DFT results

r2SCAN+rVV10 predicts that MgBe$_2$Te$_3$ in Imm2 has a bulk modulus of 52 GPa.
DFT-r2SCAN gives NbMn$_2$Ni$_9$ in P4/mmm a bulk modulus of 199 GPa.
DFT-r2SCAN predicts that PbAu3O6 in C2/m has a bulk modulus of 80 GPa.
DFT-r2SCAN gives Zr$_2$TcCo in Fm-3m a bulk modulus of 158 GPa.
r2SCAN+rVV10 gives Ag₂MgSiTe₄ in I4̄ a bulk modulus of 46 GPa.
r2SCAN+rVV10 predicts that ordered In$_{0.25}$Ga$_{0.75}$As in P-43m has a bulk modulus of 70 GPa.
r2SCAN+rVV10 predicts that Sc$_5$GeS$_5$ in C2/m has a bulk modulus of 86 GPa.
DFT-r2SCAN predicts that MgZnTeSe in Pca21 has a bulk modulus of 49 GPa.
DFT-r2SCAN predicts that ZrNiIr in Imma has a bulk modulus of 224 GPa.
r2SCAN+rVV10 gives SrCa$_3$Mg$_4$Si$_8$O$_{24}$ in P2 a bulk modulus of 123 GPa.
r2SCAN+rVV10 gives LiTa$_2$Se$_4$ in Pnnm a bulk modulus of 58 GPa.
r2SCAN+rVV10 predicts that sodium monosilicide in C2/c has a bulk modulus of 24 GPa. In experiments on it, the bulk modulus is 24 GPa (powder, Murnaghan equation of state).